formula, symmetry, functional, result, experiment
La₂Al₇, P3̄m1, r2SCAN meta-GGA, elastic tensor component C11 128 GPa; elastic tensor component C12 38.1 GPa; elastic tensor component C13 44.5 GPa; elastic tensor component C33 147 GPa; elastic tensor component C44 51.7 GPa; elastic tensor component C14 -5.9 GPa, -
ZrNiAl₅, P4/mmm, r2SCAN meta-GGA, "ε″ (interband, 3 eV) 17; ε″ (interband, 5 eV) 11", -
KPtS₂O₉, P1̄, r2SCAN meta-GGA, saturation magnetization 0.025 T; spin polarization at the Fermi level 84 %, -
Cs₄WF₁₀, I4, r2SCAN meta-GGA, mean Bader charge on cesium atoms 0.92 e; mean Bader charge on tungsten atoms 3.50 e; mean Bader charge on fluorine atoms -0.72 e, -
YVSn, P4/nmm, r2SCAN meta-GGA, volume per atom 23.4 A^3/atom, -
CeZr₂GeO₈, I4̄2m, r2SCAN meta-GGA, EFG Vzz (Ce) -11.8 ×10²¹ V/m²; ηQ(Ce) 0.00; EFG Vzz (Zr) 12.5 ×10²¹ V/m²; ηQ(Zr) 0.00; Zr quadrupolar coupling constant CQ (absolute value) 53.4 MHz; max. NQR freq. (Zr) 16.0 MHz, -
Ca₂YbAsCl₃, P4/mmm, r2SCAN+rVV10, electron effective mass in the ab plane 0.55 m0; effective electron mass in the c direction 0.24 m0, -
C₃H₂AgN₃O₃, P2₁/c, r2SCAN+rVV10, splitting of the top two valence bands 0.00 eV, -
CdPt3O6, Cmmm, r2SCAN shifted to the HSE06 gap, theoretical absorption onset relative to the band gap 0.15 eV; direct absorption edge (α = 10 μm⁻¹) 1.70 eV; maximum theoretical PV efficiency for a 0.5-micrometer-thick absorber (direct absorption only) 29.4 %, -
CaBiCrO₅, P2₁/c, HSE06 hybrid DFT, theoretical band gap 2.22 eV, -
C4H6ClLiO6, P-1, r2SCAN+rVV10, volume per atom 9.8 A^3/atom, "volume 10.29 Å³/atom (110 K, diffraction)"
SrAuSi, P213, r2SCAN meta-GGA, dNN(Au–Si) 2.43 angstrom; dNN(Sr–Si) 3.21 angstrom, -